DFT results

Within LDA, YbAs [Fm-3m] is found to have a site-resolved spin magnetic moment of Yb of 0.00 μB. In experiments on it, the ordered moment is 0.85 μB (rock salt, for Yb, earlier experiment).